formula; symmetry; system; observed; functional; result
cubic B₆La; Pm3̄m; -; -; revPBE+U; density of states within about 0.2 eV of the Fermi level 0.136 states/eV per atom
gamma-H₂Mg; Pbcn; started as Pbcn; H2Mg (P42/mnm): volume = 10.27 Å³/atom (diffraction); PET-OMAD-S (machine-learned potential); volume 9.8 Å³/atom
rhombohedral B₄In₃LaO₁₂; R32; -; -; SevenNet-l3i5 (machine-learned potential); lowest optical phonon at the zone centre (negative if imaginary) -32.24 cm⁻¹
orthorhombic ordered MnSe₀.₅Te₀.₅; C222; -2% uniaxial strain along [001]; -; GGA-PBEsol; "lattice constant a 5.844 Å; lattice constant b 6.026 Å; lattice constant c 5.802 Å; density 5.144 g/cm³; mean distance to the nearest neighbour 2.508 Å; shortest distance from Te to its first shell of neighbours 2.646 Å"
rock-salt PbSe; Fm-3m; +1.6% biaxial strain in the (001) plane; unstrained PbSe (Fm-3m): electron mass = 0.3 m_e (density-of-states); PW91; mean electron mass 0.14 m_e
orthorhombic AsGa₃P₂; C222; -; -; GFN1-xTB (tight binding); volume 22.9 Å³/atom
rhombohedral AlBiInP; R3m; -; -; MACE-MPA-0 (machine-learned potential); bulk modulus 53 GPa
monoclinic ordered CoNiSi₀.₇₅Ge₀.₂₅; Pm; -; -; PET-OMat-S (machine-learned potential); volume 11.0 Å³/atom